Calculated properties

Bi₂Ca₅O₂ (P4/mmm), (001) biaxial strain, ε = +2.4% by PET-MAD-S 1.6 (machine-learned potential) → mean atomic volume 25 Å3/atom
Ba₃FeMn₂O₉ (P3m1) by PBEsol → mean atomic volume 12 Å3/atom
HfN₄Zn₂Zr (P2/m) by r2SCAN → mean atomic volume 11 Å3/atom
Au₃HfRhTi (P4mm) by r²SCAN-L → mean atomic volume 17 Å3/atom
TaV₇ (I4/mmm), under an applied pressure of 8 GPa by HSE06 → mean atomic volume 13 Å3/atom
O₆PbSb₂ (P3̄1m), under an applied pressure of 7.5 GPa by MS2 → mean atomic volume 14 Å3/atom; vs experimental value: O6PbSb2 (P-31m) at ambient pressure: volume = 14.49 Å³/atom (diffraction)
Pd₂Rh₃ (R3̄m) by SevenNet-l3i5 (machine-learned potential) → mean atomic volume 15 Å3/atom
L12 NbRu₃, under uniaxial strain of +1.2% in the [110] direction by PBEsol → mean atomic volume 14 Å3/atom
As₄GaIn₅Sb₂ (P3m1) by PBEsol → mean atomic volume 29 Å3/atom
Al₃P₃S₃Tl₂ (Pmm2) by r2SCAN → mean atomic volume 24 Å3/atom
1T-MoS₂, under an applied pressure of 2 GPa by rev-vdW-DF2 → mean atomic volume 17 Å3/atom; vs experimental value: MoS2 (R3m) at ambient pressure: volume = 17.68 Å³/atom (diffraction)
FePt6Ni (P4/mmm), +2% biaxial strain in the (001) plane by SevenNet-l3i5 (machine-learned potential) → mean atomic volume 15 Å3/atom